Calculated properties

Compound; Space group; System; Method; Remark; Result; experiment
CePt2Si2; #129; -; GGA-PBE; -; volume per atom 17.8 Å^3/atom; -
KMn2O4; #1; -; r²SCAN+U; -; "density 3.75 g/cm3; formation energy with respect to competing phases 43 meV/atom"; -
Ca3NaO6Ru; #167; -; r²SCAN; -; "max. atomic moment 1.55 μ_B; magnetisation μ_0M 0.00 T; lowest energy among non-FM spin configurations, referenced to FM -30 meV per magnetic atom"; -
RhSm; #62; -; GGA-PBE; 4f moments left out; magnetization M 0.00 Bohr magnetons per atom; -
GeTiZn; #194; -; r²SCAN; -; "density 6.74 g/cm3; formation energy with respect to competing phases 207 meV/atom; cohesive energy 3.58 eV atom⁻¹; DOS at E_F 0.57 per eV per atom"; -
Be2Te2Zr7; #44; -; r²SCAN; -; formation enthalpy -0.44 eV atom⁻¹; -
H6SiSr; #15; -; GGA-PBE; -; calculated VBM–CBM gap 2.50 eV; -
AgGeInSe4; #82; -; r²SCAN+rVV10; -; formation enthalpy -0.43 eV atom⁻¹; -
Tl3Ni2MnCl9; Cmmm; -; r²SCAN+U+rVV10; -; "density 5.31 g/cm3; formation energy with respect to competing phases 26 meV/atom"; -
NaLaAs2; P21/m; -; HSE; -; calculated VBM–CBM gap 0.00 eV; -
phosphorus(III) bromide; #62; -; r²SCAN+rVV10; -; formation enthalpy -0.40 eV atom⁻¹; -
Au2IRb3; #164; -; r²SCAN+rVV10; -; magnetization M 0.00 Bohr magnetons per atom; -
CdNi2O4; #74; -; r²SCAN+U; -; volume per atom 11.0 Å^3/atom; -
AcAl3Pt2; #12; -; r²SCAN; -; "density 9.83 g/cm3; formation energy with respect to competing phases 20 meV/atom; cohesive energy 5.35 eV atom⁻¹; DOS at E_F 0.43 per eV per atom"; -
AlCdGaTe4; #82; -; r²SCAN; -; formation enthalpy -0.53 eV atom⁻¹; -
BPt2Sc; #180; -; GGA-PBE; -; magnetization M 0.00 Bohr magnetons per atom; -
As2CuYZn; #156; -; r²SCAN+rVV10; -; volume per atom 19.2 Å^3/atom; -
antimony(III) sulfide; #34; -; r²SCAN; -; volume per atom 28.4 Å^3/atom; Sb2S3 (Pnma): volume 24.36 Å³/atom (diffraction)
CoGeMo; #216; -; r²SCAN; -; formation enthalpy 0.01 eV atom⁻¹; -
ClCoLiSe; #24; -; r²SCAN; -; volume per atom 21.8 Å^3/atom; -
AsAuCsIr; #129; -; r²SCAN; -; calculated VBM–CBM gap 0.00 eV; -
orthorhombic silver tantalate; -; -; HSE; -; calculated VBM–CBM gap 3.36 eV; -
BeCu2GeTe4; #82; -; r²SCAN+rVV10; -; magnetization M 0.00 Bohr magnetons per atom; -
Cs2I6PbSr; #123; -; r²SCAN; -; electronic dielectric permittivity ε_el (r2SCAN meta-GGA) 3.95; -
chalcopyrite cadmium silicon diarsenide; -; -; DD-RSH-CAM with spin-orbit coupling; -; calculated DD-RSH-CAM direct–fundamental gap difference E_g,dir − E_g 0.00 eV; -
AsMnPd; #189; double counting: fixed, kelvin: 600; PBEsol+DMFT at 600 K with a fixed double counting; -; "magnetic-ion contribution to the states at the poorer edge of the DMFT gap (0 if there is no gap or a wide band sets it) 0.0 %; site-averaged persistent magnetic moment μ_Mn in DMFT 3.7 μ_B"; -
Co2Ga2Th; #139; -; r²SCAN; -; "density 9.46 g/cm3; formation energy with respect to competing phases 60 meV/atom; cohesive energy 4.60 eV atom⁻¹; DOS at E_F 0.62 per eV per atom"; -
AsBaLi2; #59; -; r²SCAN+rVV10; -; volume per atom 24.1 Å^3/atom; -
rhodium diphosphide; #205; treated as non-magnetic; r²SCAN; -; formation enthalpy -0.57 eV atom⁻¹; -
B2V3; #127; -; r²SCAN; -; magnetization M 0.00 Bohr magnetons per atom; -
Ba2LaO6Pa; #225; -; r²SCAN; -; formation enthalpy -3.49 eV atom⁻¹; -
thortveitite-type manganese(II) pyrovanadate; -; -; r²SCAN+U; -; "density 3.84 g/cm3; formation energy with respect to competing phases -16 meV/atom"; density 3.8 g/cm³ (thortveitite type, X-ray)